Calculated properties

| Formula | Space group | Case | Theory | Remark | Result | measured |
|---|---|---|---|---|---|---|
| ZrZn2Ga | P4/mmm | - | revPBE | - | near-Fermi-level density of states (DOS, window half-width ≈ 0.2 eV) 0.327 states/eV per atom; mean carrier speed at the Fermi energy 6.122 10⁵ m/s | - |
| CuZn3O4 | Imm2 | - | DFT (PBEsol) | doubtful | near-Fermi-level density of states (DOS, window half-width ≈ 0.2 eV) 0.140 states/eV per atom; spin polarization around the Fermi energy -94.80 % | - |
| Ru2N | R-3m | on the lattice of Mo2N | WC | - | near-Fermi-level density of states (DOS, window half-width ≈ 0.2 eV) 1.411 states/eV per atom; mean carrier speed at the Fermi energy 3.086 10⁵ m/s | - |
| Ag5CuSn2 | Pmm2 | +2.4% uniaxial strain along [100], other dimensions held | DFT (PBE) | - | near-Fermi-level density of states (DOS, window half-width ≈ 0.2 eV) 0.284 states/eV per atom; energy relative to the unstrained structure 3.571 meV per atom; σ (uniaxial, tension positive) 2.549 GPa | - |
| ordered Ta0.5Nb0.5C | R-3m | - | DFT (PBE) | - | near-Fermi-level density of states (DOS, window half-width ≈ 0.2 eV) 0.339 states/eV per atom; mean carrier speed at the Fermi energy 7.181 10⁵ m/s | - |
| TaSi4C5 | P3m1 | - | GFN1-xTB (tight binding) | - | near-Fermi-level density of states (DOS, window half-width ≈ 0.2 eV) 0.356 states/eV per atom | - |
| BaAl2SnO6 | P4/mmm | - | r2SCAN meta-GGA | doubtful | near-Fermi-level density of states (DOS, window half-width ≈ 0.2 eV) 0.089 states/eV per atom | - |
| LaPdInGa | Cmmm | - | PW91 | - | near-Fermi-level density of states (DOS, window half-width ≈ 0.2 eV) 0.683 states/eV per atom | - |
| fcc copper | - | +1.6% uniaxial strain along [110] | DFT (PBE) | - | near-Fermi-level density of states (DOS, window half-width ≈ 0.2 eV) 0.297 states/eV per atom; mean carrier speed at the Fermi energy 10.91 10⁵ m/s; energy relative to the unstrained structure 1.086 meV per atom; σ (uniaxial, tension positive) 1.633 GPa | - |
| Sn2CGe | Pmm2 | - | LDA+SOC | - | near-Fermi-level density of states (DOS, window half-width ≈ 0.2 eV) 0.327 states/eV per atom; mean carrier speed at the Fermi energy 7.250 10⁵ m/s | - |
| Mo3Ge2Si4 | Fmm2 | - | DFT (PBEsol) | - | near-Fermi-level density of states (DOS, window half-width ≈ 0.2 eV) 0.106 states/eV per atom | - |
| Ti2IrPtSi4 | Pm | - | vdW-DF-C09 | - | near-Fermi-level density of states (DOS, window half-width ≈ 0.2 eV) 0.443 states/eV per atom | - |
| VGa3 | Pm-3n | at 15 GPa | DFT (PBE) | not the ground state | near-Fermi-level density of states (DOS, window half-width ≈ 0.2 eV) 0.810 states/eV per atom; spin polarization around the Fermi energy 61.12 %; largest on-site spin moment 0.411 μB | - |
| MgMnGe | P4/nmm | - | DFT (PBE) | - | near-Fermi-level density of states (DOS, window half-width ≈ 0.2 eV) 0.572 states/eV per atom; spin polarization around the Fermi energy -28.28 %; largest on-site spin moment 2.198 μB | ordered moment = 3.3 μB (for Mn, give or take 0.1, if the moments lie in the basal plane, at 2 K, by neutron diffraction) |
| AlVS4 | Cmmm | - | DFT (PBE) | doubtful | near-Fermi-level density of states (DOS, window half-width ≈ 0.2 eV) 0.363 states/eV per atom | - |
| α-Sn | Fd-3m | +1.6% uniaxial strain along [001] | PW91 | - | near-Fermi-level density of states (DOS, window half-width ≈ 0.2 eV) 0.068 states/eV per atom | - |
| Ti2W3 | Fmmm | - | WC | - | near-Fermi-level density of states (DOS, window half-width ≈ 0.2 eV) 1.135 states/eV per atom | - |
| NbWTe4 | - | sheet | PBE+rVV10L | - | near-Fermi-level density of states (DOS, window half-width ≈ 0.2 eV) 0.669 states/eV per atom | - |
| FeHI | P63/mmc | - | DFT (PBEsol) | not the ground state | near-Fermi-level density of states (DOS, window half-width ≈ 0.2 eV) 0.900 states/eV per atom; spin polarization around the Fermi energy -77.44 %; largest on-site spin moment 2.502 μB | - |
| LiCu2P2 | I4/mmm | +2.4% uniaxial strain along [001] | LAK | - | near-Fermi-level density of states (DOS, window half-width ≈ 0.2 eV) 0.191 states/eV per atom | - |
| TaTiS2Se2 | - | sheet | PW91 | - | near-Fermi-level density of states (DOS, window half-width ≈ 0.2 eV) 0.790 states/eV per atom | - |
| BaSnNb2O6 | P4/mmm | -3% biaxial strain in the (001) plane, other dimensions held | DFT (PBEsol) | - | near-Fermi-level density of states (DOS, window half-width ≈ 0.2 eV) 0.283 states/eV per atom; mean in-plane stress (negative in compression) -16.87 GPa | - |
| Co3NiAl2 | Amm2 | - | DFT (PBEsol) | - | near-Fermi-level density of states (DOS, window half-width ≈ 0.2 eV) 0.979 states/eV per atom; spin polarization around the Fermi energy -62.98 %; largest on-site spin moment 1.555 μB | - |
| rutile vanadium dioxide | - | - | DFT (PBEsol) | - | near-Fermi-level density of states (DOS, window half-width ≈ 0.2 eV) 0.502 states/eV per atom; spin polarization around the Fermi energy 82.16 %; largest on-site spin moment 0.794 μB | - |
| Ni6BSi2 | P-62m | - | DFT (PBEsol) | - | near-Fermi-level density of states (DOS, window half-width ≈ 0.2 eV) 0.440 states/eV per atom | - |
| CuBiOTe | P4/nmm | -0.5% biaxial strain in the (001) plane | MS2 | doubtful | near-Fermi-level density of states (DOS, window half-width ≈ 0.2 eV) 0.077 states/eV per atom | - |
| HgBa2CuO4 | P4/mmm | -1.5% biaxial strain in the (001) plane | BLYP | - | near-Fermi-level density of states (DOS, window half-width ≈ 0.2 eV) 0.090 states/eV per atom; energy relative to the unstrained structure 4.388 meV per atom; mean in-plane stress (negative in compression) -2.459 GPa | - |
| Ir2Ni2GeSi | P-6m2 | - | DFT-LDA | - | near-Fermi-level density of states (DOS, window half-width ≈ 0.2 eV) 0.512 states/eV per atom | - |
| Ru3NiSi4 | Pm | - | DFT (PBEsol) | - | near-Fermi-level density of states (DOS, window half-width ≈ 0.2 eV) 0.422 states/eV per atom | - |
| YbPd2Pb2 | I4/mmm | at 1.5 GPa | r2SCAN meta-GGA | - | near-Fermi-level density of states (DOS, window half-width ≈ 0.2 eV) 0.414 states/eV per atom | - |
| TiWAl4 | Amm2 | - | DFT (PBEsol) | - | near-Fermi-level density of states (DOS, window half-width ≈ 0.2 eV) 0.600 states/eV per atom | - |
| Ag3In3SnSb | Pmm2 | +2.4% uniaxial strain along [010] | PBE+D3 | - | near-Fermi-level density of states (DOS, window half-width ≈ 0.2 eV) 0.378 states/eV per atom | - |